Simulation summary

optB88-vdW predicts that ordered Mo0.5W0.5Te2 (P-6m2, No. 187) has a cell volume per atom of 27 A^3/atom. PBEsol gives NbMoN2 (P-6m2, No. 187) (at 5 GPa) a cell volume per atom of 10 A^3/atom. MACE-MPA-0 (machine-learned potential) predicts that L10 TiGa (P4/mmm) has a cell volume per atom of 16 A^3/atom. PBE+D3(BJ) predicts that Bi6Te5Se (P3m1, No. 156) ((0001) in-plane biaxial strain of -2%) has a cell volume per atom of 32 A^3/atom. PBEsol gives TaNb2AsO10 (Pm, No. 6) (at 4 GPa) a cell volume per atom of 13 A^3/atom. PBEsol gives ordered Sc0.5In0.5N (P4/mmm, No. 123) (+1.2% strain applied along the [110] axis) a cell volume per atom of 12 A^3/atom. PBE+D3(BJ) predicts that SnTiSe4 (P-3m1, No. 164) has a cell volume per atom of 23 A^3/atom. MACE-MPA-0 (machine-learned potential) gives rock-salt YP (Fm-3m, No. 225) a cell volume per atom of 23 A^3/atom. As measured, YP (Fm-3m) has a volume of 22.57 Å³/atom (diffraction). PBEsol gives CaCo2Zn9 (P6/mmm, No. 191) ((0001) in-plane biaxial strain of -2.4%) a cell volume per atom of 15 A^3/atom. RPBE gives ordered In0.5Ga0.5P0.75As0.25 (R3m, No. 160) a cell volume per atom of 26 A^3/atom. LDA gives ordered Sn0.5Ge0.5S2 (P2/m, No. 10) a cell volume per atom of 20 A^3/atom. PBEsol predicts that MnSe (Cmc2_1, No. 36) (-1% strain applied along the [010] axis) has a cell volume per atom of 23 A^3/atom. Measurements on unstrained MnSe (P63mc) find a volume of 24.70 Å³/atom (diffraction).